* ordered NiGe0.5Si0.5 (010) surface (P21/m), 6.9 Å film: PBE+rVV10L (remark: doubtful: it includes the strain energy of another functional's geometry) surface energy 1.87 J m-2
* CaSn3Ta4O14 (R-3m): LDA theoretical energy gap 1.24 eV
* ordered Mg0.5Zn0.5O (110) surface (P4/mmm), 8.5 Å film: r²SCAN CBM depth below vacuum 2.75 eV
* Sn3S5Se (Cm): HSE06@PBE theoretical energy gap 1.74 eV
* Au3 Cu1 Sn4 (C2/m): GGA-PBE theoretical energy gap 0.00 eV
* SnSi5 (Pm): MACE-MPA-0 (machine-learned potential) bulk modulus 79 GPa
* S1 Se1 W1 (P-3m1), ultrathin sheet, 4 layers: r2SCAN+rVV10 CBM depth below vacuum 4.43 eV
* ordered In0.5Al0.5N (11-20) surface (P3m1), 8.3 Å film: HSE06@PBE theoretical energy gap 2.10 eV; vs observed: In0.5Al0.5N (alloy, wurtzite, P63mc): optical gap = 2.56 eV (film, sputtered on sapphire, degenerate n-type 10^20-10^21 cm-3, Burstein-Moss shifted)
* Ga2PAs (Pmn21): r²SCAN theoretical largest energy gap near the Fermi level 1.577 eV, theoretical highest occupied to lowest unoccupied eigenvalue gap 1.577 eV; vs observed: Ga2PAs (alloy, F-43m): band gap = 2.0 eV (300 K)
* wurtzite magnesium telluride (10-10) surface, 4.0 Å film: GGA-PBE average nearest-neighbor distance ⟨dNN⟩ 2.740 angstrom, film thickness (nucleus to nucleus) 1.971 angstrom, separation of the closest pair of atoms 2.740 angstrom
* Co1 Ni1 Ru2 (110) surface (Pmmm), 4.2 Å film: GGA-PBE (remark: doubtful) magnetization M 0.28 Bohr magnetons per atom
* Hg2STe (R3m), (11-20) surface, 8.7 Å film: LDA CBM depth below vacuum 4.67 eV